Simulation summary

## ordered Mg<sub>0.5</sub>Zn<sub>0.5</sub>O [R3m], -3% uniaxial strain along [11-20]
HSE06 results
theoretical energy gap: 3.33 eV
experiment: Mg0.5Zn0.5O (alloy): band gap 4.5 eV (film, metastable solid solution)

## CoPtNi2 [F222]
HSE06 results
theoretical energy gap: 0.00 eV

## ordered Zr<sub>0.5</sub>Ti<sub>0.5</sub>W<sub>2</sub>Mo<sub>3</sub> [C2/m]
HSE06 results
theoretical energy gap: 0.00 eV

## LiScTe<sub>2</sub> [R-3m]
LDA results
theoretical energy gap: 0.22 eV

## Ta<sub>2</sub>Ru<sub>3</sub> [Fmmm]
optB88-vdW results
theoretical energy gap: 0.00 eV

## LaLuY<sub>2</sub>O<sub>6</sub> [Pm]
GAM results
theoretical energy gap: 3.52 eV

## SnMoS<sub>4</sub> [R3m]
rVV10 results
theoretical energy gap: 0.00 eV

## tetragonal YOF, +3% shear strain between [110] and [001]
CAM-B3LYP results
theoretical energy gap: 9.66 eV
experiment: unstrained YOF (R-3m): band gap 7.2 eV (powder)

## MoO<sub>3</sub> [P6<sub>3</sub>], +2.4% biaxial strain in the (10-10) plane
r2SCAN+SOC results
theoretical energy gap: 2.60 eV
experiment: unstrained MoO3 (α, orthorhombic): band gap 3.0 eV (bulk, approximate value)

## Hf<sub>2</sub>TiSiC<sub>4</sub> [P3m1]
B3LYP results
theoretical energy gap: 2.14 eV

## AlTaO4 [F-43m]
GW (G0W0 from HSE06) results
theoretical energy gap: 7.89 eV

## CaAgP [P6<sub>3</sub>/mmc]
HISS results
theoretical energy gap: 1.11 eV

## YAl<sub>3</sub>N<sub>4</sub> [R3m]
LDA results
theoretical energy gap: 2.60 eV

## lucabindiite (KAs<sub>4</sub>O<sub>6</sub>Cl)
LDA results
theoretical energy gap: 3.16 eV

## Cs<sub>2</sub>Se [Fdd2]
SCAN results
theoretical energy gap: 2.23 eV

## ZrRuPdGa [I-4m2]
HSE06 results
theoretical energy gap: 0.00 eV